Calculated properties

Q: What does MACE-MPA-0 (machine-learned potential) give for Li4Mn4PAs3 in Amm2, no. 38 (remark: without LO-TO splitting)?
A: The highest zone-center phonon frequency is 356 cm-1.

Task: estimate the MACE-MPA-0 (machine-learned potential) result for MoVN2 in P4/mmm, no. 123.
Answer: volume 9.4 Å³/atom

Task: estimate the LDA result for TiNbVN3 in Imm2 (+4.5% biaxial strain in the (100) plane).
Answer: lattice constant a 2.867 Å, lattice constant b 4.401 Å, lattice constant c 9.360 Å, density 6.572 g/cm³, mean distance to the nearest neighbour 2.084 Å and shortest distance from Ti to its first shell of neighbours 2.044 Å

Task: estimate the PBEsol result for scheelite LuNbO4 in I41/a, no. 88 (P = 5 GPa).
Answer: calculated band gap 3.71 eV

Task: estimate the rSCAN result for Ga2Al2P3As in Pm, no. 6 (under biaxial strain of +3.6% in the (100) plane, other dimensions fixed).
Answer: hole mass (harmonic mean over directions) 0.254 m_e, energy relative to the unstrained cell 34.03 meV/atom and mean in-plane stress, positive in tension 6.692 GPa

Task: estimate the r2SCAN result for ZnAg3 in Cmmm, no. 65 (constrained to the AuAg3 lattice) (remark: doubtful).
Answer: density of states within about 0.2 eV of the Fermi level 0.292 states/eV per atom and mean Fermi velocity 10.34 10⁵ m/s

Task: estimate the GW (G0W0@PBE) result for antifluorite Mg2Ge in Fm-3m.
Answer: calculated smallest direct gap 1.594 eV
In the lab, it shows a smallest direct gap of 1.64 eV (antifluorite, E0 transition at k = 0, tentative assignment, electroreflectance).

Q: What does PBEsol give for a sheet of GeBi2Te4 (+2% biaxial strain in its plane) (remark: doubtful)?
A: The electron affinity is 5.16 eV.

Task: estimate the rev-vdW-DF2 result for PbSi4C4Sn in P3m1, no. 156 ((0001) biaxial strain, ε = +0.8%).
Answer: density of states within about 0.2 eV of the Fermi level 0.185 states/eV per atom, energy relative to the unstrained cell 1.920 meV/atom and mean in-plane stress, positive in tension 2.623 GPa

Q: What does LDA give for Li2AuAs in Fm-3m, no. 225?
A: The formation energy is -0.51 eV/atom.

Q: What does RPBE give for Sn2HfTiO6 in I4mm (at 12 GPa)?
A: The calculated smallest direct gap is 2.065 eV.

Q: What does PBE give for Sr4Bi3 in I-43d (remark: doubtful)?
A: The density of states within about 0.4 eV of the Fermi level is 0.565 states/eV per atom.

Task: estimate the revPBE result for naquite (FeSi) (remark: doubtful: the gap is so narrow that the bands may be crossed or inverted).
Answer: calculated band gap 0.13 eV
As measured, it has a band gap of 0.07 eV (cubic B20, single crystal, 10 K, infrared reflectivity with Kramers-Kronig analysis).

Q: What does optB88-vdW give for TaWS2Se2 in P-6m2, no. 187 ((0001) biaxial strain, ε = +3%)?
A: The density of states within about 0.2 eV of the Fermi level is 0.481 states/eV per atom, the energy relative to the unstrained cell is 25.83 meV/atom and the mean in-plane stress, positive in tension is 6.367 GPa.

Task: estimate the PBEsol result for Ru5Co in P-6m2, no. 187.
Answer: spin polarisation near the Fermi level -2.20 %

Q: What does AM05 give for Ge3Si5 in Pmm2, no. 25 ((001) biaxial strain, ε = +3%) (remark: without LO-TO splitting)?
A: The highest zone-center phonon frequency is 458 cm-1.